Simulation summary

1. α-aluminium oxide in R-3c, -3.6% biaxial strain in the (0001) plane, other dimensions held: GGA-PBE effective mass of electrons 0.41 m₀
2. Mn<sub>2</sub>Ta<sub>2</sub>O<sub>7</sub> in Fd-3m, +1.6% biaxial strain in the (001) plane, other dimensions held: GGA-PBE (remark: not the ground state) mean NN distance 2.061 Å, shortest Mn nearest-neighbour distance 2.263 Å, largest Mn–ligand distance in the first coordination shell 2.263 Å
3. SrC<sub>2</sub>N<sub>2</sub>S<sub>2</sub> in C2/c: GGA-PBEsol formation energy from the elements -0.46 eV per atom
4. perovskite KZnF3 in Pm-3m: GGA-PBEsol cell volume per atom 13.3 Å3/atom [observed: volume 13.29 Å³/atom (diffraction)]
5. CdHgZn6S8 in P3m1, +6.75% shear strain between [11-20] and [1-100]: GGA-PBEsol effective mass of electrons 0.15 m₀
6. Ca<sub>2</sub>Fe<sub>2</sub>SiO<sub>7</sub> in P2<sub>1</sub>: PBE+U cell volume per atom 13.8 Å3/atom
7. PbAl<sub>2</sub>TiO<sub>6</sub> in I-42m, at 15 GPa: AM05 effective mass of electrons 1.35 m₀
8. Pb<sub>2</sub>O<sub>3</sub> (lead sesquioxide) in Cmcm, +2% uniaxial strain along [100]: GGA-PBEsol cell volume per atom 15.3 Å3/atom [observed: unstrained Pb2O3 (P21/c): volume 15.28 Å³/atom (diffraction)]